C15H7Cl2N4O2 (P21/c): theory against experiment

Volume. Calculations give 11.82 Å³/atom with PET-MAD-S 1.6+D3(BJ) (machine-learned potential), 11.31 Å³/atom with r2SCAN+D3(BJ) and 11.32 Å³/atom with rVV10. Experiment gives 11.85 Å³/atom (293 K, diffraction).